First-principles data

NiSe (P-3m1), sheet, 2 layers by LDA → calculated band-gap energy 0.0 eV
Fe$_{5}$Ni$_{7}$ (100) (#12), 5.3 Å film by HSE → calculated band-gap energy 0.0 eV
SrPtGa$_{3}$ (#107) by r2SCAN+SOC → calculated band-gap energy 0.0 eV
ZnIn$_{2}$GeN$_{4}$ (100) (#121), 7.1 Å film by HSE → calculated band-gap energy 0.2 eV
Zn2Al2InMnS8 (C2/m) by r²SCAN → calculated band-gap energy 0.0 eV
3R-indium monoselenide, free-standing 2D crystal, 2 layers by LDA → calculated band-gap energy 0.9 eV [measured: InSe (R3m): band gap = 1.39 eV (nanostructure, 7 layers, 300 K, Photoluminescence)]
YWN3 (Ama2), (010) surface, 7.2 Å film by vdW-DF-C09 → calculated band-gap energy 1.7 eV
hcp calcium (#194) by HSE → calculated band-gap energy 0.0 eV [measured: Ca (phase not stated): band gap = 0 eV (metallic, no gap)]
Rb2NiAs2 (Cmcm), (100) surface, 13.5 Å film by HSE → calculated band-gap energy 0.7 eV
InSnSb (P3m1) by HSE → calculated band-gap energy 0.0 eV
Ta$_{2}$PtAl$_{3}$ (#194) by LDA → calculated band-gap energy 0.0 eV
Si$_{3}$Ge$_{2}$Sn (010) (#8), 6.0 Å film, hydrogen-capped by vdW-DF2 → calculated band-gap energy 1.5 eV